Computed values

orthorhombic AgSn (Cmcm) | AM05 | N(E) within ~0.2 eV of E_F: 0.378 states/eV per atom | Fermi-surface average of v_F: 9.958 10⁵ m/s
cubic AlLiMoOs (F-43m) | HSE06 | N(E) within ~0.2 eV of E_F: 0.055 states/eV per atom | polycrystalline shear modulus in the Voigt-Reuss-Hill approximation: 105.6 GPa | E_VRH: 271.5 GPa | stiffness matrix element C11: 303.9 GPa | stiffness matrix element C12: 164.2 GPa | stiffness matrix element C44: 139.3 GPa
rock-salt CV (Fm-3m) | GW (G0W0@PBE) | N(E) within ~0.2 eV of E_F: 0.472 states/eV per atom | Fermi-surface average of v_F: 5.626 10⁵ m/s
tetragonal AuNiTi2 (P4mm), -2.4% biaxial strain in the (100) plane | SCAN | N(E) within ~0.2 eV of E_F: 0.790 states/eV per atom | Fermi-surface average of v_F: 2.830 10⁵ m/s
SrCuAsF (P4/nmm) | HSEsol | N(E) within ~0.2 eV of E_F: 0.285 states/eV per atom | polycrystalline shear modulus in the Voigt-Reuss-Hill approximation: 37.29 GPa | E_VRH: 94.83 GPa | stiffness matrix element C11: 141.1 GPa | stiffness matrix element C12: 37.84 GPa | stiffness matrix element C13: 49.35 GPa
hexagonal SiTa2 (P6_3/mmc) | vdW-DF3-opt2 | N(E) within ~0.2 eV of E_F: 0.734 states/eV per atom
hexagonal HfS2Te2V (P-6m2), on the lattice of HfMoS2Te2 | HSE06 | N(E) within ~0.2 eV of E_F: 0.217 states/eV per atom | spin polarization near the Fermi level: -41.53 % | maximum local spin moment: 1.532 μ_B
hexagonal Al3Ca3Ge2Pd (P-62m) | HLE17 (remark: doubtful) | N(E) within ~0.2 eV of E_F: 0.416 states/eV per atom
tetragonal AsLaNRu (P4/nmm) | r2SCAN | N(E) within ~0.2 eV of E_F: 0.360 states/eV per atom
PdAg4Sn (C2/m) | BEEF-vdW | N(E) within ~0.2 eV of E_F: 0.315 states/eV per atom
cubic Ir3V (Pm-3m) | r2SCAN | N(E) within ~0.2 eV of E_F: 0.484 states/eV per atom | Fermi-surface average of v_F: 5.198 10⁵ m/s | direction-averaged Drude plasma frequency: 5.582 eV | mean ρ_0 × λ over crystal directions: 10.75 10⁻¹⁶ Ω m²
NiCu2In (P4/mmm) | PBEsol | N(E) within ~0.2 eV of E_F: 0.475 states/eV per atom | Fermi-surface average of v_F: 6.036 10⁵ m/s | polycrystalline shear modulus in the Voigt-Reuss-Hill approximation: 50.66 GPa | E_VRH: 136.4 GPa | stiffness matrix element C11: 184.9 GPa | stiffness matrix element C12: 143.3 GPa
Ti3S5Se (Cm) | optB88-vdW | N(E) within ~0.2 eV of E_F: 0.158 states/eV per atom
orthorhombic TaW5 (Cmmm), -3.6% uniaxial strain along [001] | PBEsol | N(E) within ~0.2 eV of E_F: 0.368 states/eV per atom | E_strain: 25.09 meV/atom | σ (uniaxial, tension positive): -13.97 GPa
hexagonal Ag3In (P-6m2) | r2SCAN | N(E) within ~0.2 eV of E_F: 0.245 states/eV per atom | polycrystalline shear modulus in the Voigt-Reuss-Hill approximation: 22.51 GPa | E_VRH: 61.97 GPa | stiffness matrix element C11: 104.0 GPa | stiffness matrix element C12: 72.72 GPa | stiffness matrix element C13: 67.26 GPa [observed: Ag3In (alloy, P63/mmc): Young's modulus 82.3 GPa (303 K, nanoindentation)]
orthorhombic Al2Co (Cmcm) | HSE06 | N(E) within ~0.2 eV of E_F: 0.223 states/eV per atom | polycrystalline shear modulus in the Voigt-Reuss-Hill approximation: 94.49 GPa | E_VRH: 235.4 GPa | Poisson's ratio from the Hill-averaged bulk and shear moduli: 0.245 | longitudinal acoustic velocity (polycrystalline average): 7.506 km/s | speed of sound (shear waves, polycrystal): 4.360 km/s
V2CuSi (P4/mmm), on the lattice of V2CuAl | PBEsol | N(E) within ~0.2 eV of E_F: 0.569 states/eV per atom | direction-averaged Drude plasma frequency: 4.747 eV | basal-plane Drude plasma energy ħω_p: 5.081 eV | ω_p ∥ c: 3.997 eV | mean ρ_0 × λ over crystal directions: 10.60 10⁻¹⁶ Ω m² | (ρλ)_ab: 9.281 10⁻¹⁶ Ω m²
hexagonal Al2Sr (P6/mmm) | LDA | N(E) within ~0.2 eV of E_F: 0.525 states/eV per atom | Fermi-surface average of v_F: 6.319 10⁵ m/s
tetragonal AuO4Sr2 (I4/mmm), on the lattice of Sr2CuO4 | HSE06 | N(E) within ~0.2 eV of E_F: 0.067 states/eV per atom
rhombohedral Ag2AuCo (R3m), on the lattice of PtAuAg2 | HSE06 | N(E) within ~0.2 eV of E_F: 0.275 states/eV per atom | spin polarization near the Fermi level: -13.85 % | maximum local spin moment: 2.000 μ_B
tetragonal Cu2MoRu3 (P4/mmm), on the lattice of MoPt3Cu2 | r2SCAN | N(E) within ~0.2 eV of E_F: 1.428 states/eV per atom | direction-averaged Drude plasma frequency: 5.892 eV | basal-plane Drude plasma energy ħω_p: 6.579 eV | ω_p ∥ c: 4.193 eV | mean ρ_0 × λ over crystal directions: 5.786 10⁻¹⁶ Ω m² | (ρλ)_ab: 4.716 10⁻¹⁶ Ω m²
orthorhombic AgBaGeIn2 (Imm2) | HSE12s | N(E) within ~0.2 eV of E_F: 0.223 states/eV per atom
RuPt7 (Fm-3m) | LDA (VWN) | N(E) within ~0.2 eV of E_F: 1.647 states/eV per atom
tetragonal Co4PdPt3 (I4/mmm) | HSE06 (remark: doubtful: it relaxed to a cell whose proportions differ from the given one's by over 8%) | N(E) within ~0.2 eV of E_F: 0.271 states/eV per atom | spin polarization near the Fermi level: -30.86 % | maximum local spin moment: 2.487 μ_B